r2SCAN meta-GGA predicts that Na3MoO3F3 (R3) has a volume of 13.0 Å^3/atom. Experimentally, it has a volume of 13.31 Å³/atom (diffraction).
rigid-ion Morse (force field) gives Ba2 Ge1 O4 (Ama2) a volume of 18.7 Å^3/atom.